Simulation summary

| compound | symmetry | system | theory | V/N [Å^3/atom] | experiment |
|---|---|---|---|---|---|
| AlCNb2 MAX phase | - | - | PET-OMAD-S (machine-learned potential) | 14.3 | - |
| mixed-valence perovskite AuCsI3 | - | - | PET-OMAD-S+D3(BJ) (machine-learned potential) | 36.5 | volume 41.49 Å³/atom (297 K, diffraction) |
| Al2RhTi | No. 156 | - | PET-MAD-S 1.6 (machine-learned potential) | 15.3 | - |
| AlGaN2 | No. 123 | - | PET-OMat-S (machine-learned potential) | 9.1 | - |
| MgB2SnO6 | R-3 | - | PET-OMAD-S (machine-learned potential) | 9.6 | volume 9.55 Å³/atom (diffraction) |
| C4HfTa3 | No. 221 | - | PBE | 11.5 | - |
| zincblende GaP | - | - | r²SCAN+SOC | 20.3 | volume 20.24 Å³/atom (diffraction) |
| β-cristobalite O2Si | No. 122 | -1.5% biaxial strain in the (001) plane | PBEsol | 14.8 | unstrained O2Si (P3221): volume 12.54 Å³/atom (diffraction) |
| CGe2 | No. 141 | - | PBEsol | 15.1 | - |
| Au2Bi | Fd-3m | at 2 GPa | PET-OMAD-S (machine-learned potential) | 20.5 | Au2Bi (Fd-3m) at ambient pressure: volume 20.87 Å³/atom (diffraction) |
| B2 RhAl | Pm-3m | - | CHGNet 0.3.0 (machine-learned potential) | 13.6 | - |
| ceria (CeO2) | - | at 6 GPa | PBEsol | 12.7 | CeO2 (Fm-3m) at ambient pressure: volume 13.19 Å³/atom (295 K, diffraction) |